Within PET-OMat-S (machine-learned potential), Co substituting for Al in In2AlSb3 in I-4m2 (1 in 5) is found to have a substitutional energy of 1.69 eV.
Y$_2$ClF in R3m, rhombohedral was studied in PBE, where its density of states within about 0.2 eV of the Fermi energy equals 1.689 states/eV per atom and its average electron speed at the Fermi level equals 1.259 10⁵ m/s.
P replacing C in δ-tungsten carbide (1 out of 18) was studied in PBEsol, where its unit-cell parameter a equals 2.922 angstrom, its cell parameter along the c axis equals 2.853 angstrom, its ⟨d$_{NN}$⟩ (dopant site, 6-fold coordination) equals 2.304 angstrom and its relative change in volume per atom equals 2.216 %.
Within PBEsol, the Na$_2$ClF (110) surface in P4/mmm, tetragonal (8.0 Å slab) is found to have an ionization potential (IP) of 6.57 eV.
In experiments on Ag (Fm-3m), the mean surface energy is 1.14 J/m². Within CHGNet 0.3.0 (machine-learned potential), the fcc silver (111) surface (7.0 Å slab) is found to have a specific surface energy of 0.49 J/m2.
In the lab, GeS (Pnma) shows an electron affinity of 4.11 eV (photoemission ionisation energy minus band gap). A sheet of orthorhombic GeS in Pnma (2 layers) was studied in rev-vdW-DF2, where its electron affinity (EA) equals 3.68 eV.
A two-dimensional (2D) nanosheet of SnTaTe$_4$ in P2/m, monoclinic (1 monolayer) was studied in vdW-DF-cx, where its calculated energy gap equals 0.00 eV.
In the lab, NaTaO3 (Pnma) shows a volume of 11.74 Å³/atom (diffraction). Within r2SCAN, NaTaO3 in R-3 is found to have a cell volume per atom of 12.8 Å³ per atom.